Calculated properties

At the HSE level, mercury telluride (space group #194) (at 2 GPa) (remark: doubtful: it relaxed to a cell whose proportions differ from the given one's by over 8%) shows a theoretical E_g of 0.00 eV. As measured, HgTe (phase not stated) at ambient pressure has a band gap of 0.0 eV (zero-gap material).
At the HSE level, Ta₂Pd₄Hg₃ (space group #12) shows a theoretical E_g of 0.00 eV.
At the vdW-DF-cx level, gold monoselenide (space group #87) shows a theoretical E_g of 0.00 eV. Experiment gives AuSe (α, C2/m) a band gap of 0.6 eV (bulk).
According to LMBJ, Bi2O3 (space group P-421c) (+1% uniaxial strain along [110]) has a theoretical E_g of 2.73 eV. Measurements on unstrained Bi2O3 (β, tetragonal, P-421c) find a band gap of 2.58 eV.
At the HSE level, GaSc3N4 (space group Imm2) shows a theoretical E_g of 2.35 eV.
According to WC, Pb₂SnHf₃O₉ (space group #65) (on the lattice of Pb2SnTi3O9) has a theoretical E_g of 1.99 eV.
At the r²SCAN level, CaCoNiSi₂ (space group #74) shows a theoretical E_g of 0.00 eV.
According to PBE0@PBE, argutite (germanium dioxide) (+1% uniaxial strain along [100], other dimensions held) has a theoretical E_g of 4.07 eV. When unstrained GeO2 (rutile, P42/mnm) is measured, the band gap is 4.6 eV (single crystal, spectroscopic ellipsometry).
At the HSE06+D3(BJ) level, ordered WSe₀.₅Te₁.₅ (space group #6) (+2.25% biaxial strain in the (001) plane) shows a theoretical E_g of 0.00 eV.
According to rev-vdW-DF2, VPd₂ (space group #71) has a theoretical E_g of 0.00 eV.
At the HSE06+D3(BJ) level, AuO₂F (space group #20) shows a theoretical E_g of 1.80 eV.
According to vdW-DF-cx, UPdCu₄ (space group #216) has a theoretical E_g of 0.17 eV.
According to HSE12s, ordered Ge₀.₅Si₃.₅C (space group #44) has a theoretical E_g of 0.00 eV.
According to DD-RSH-CAM, C₆H₁₂O₂ (space group #2) has a theoretical E_g of 10.74 eV.
At the r²SCAN level, C₄H₇BrINTe₂ (space group #9) (at 3 GPa) shows a theoretical E_g of 1.63 eV.
According to WC, AgPbSeF (space group P4/nmm) (+1% biaxial strain in the (001) plane) has a theoretical E_g of 1.12 eV.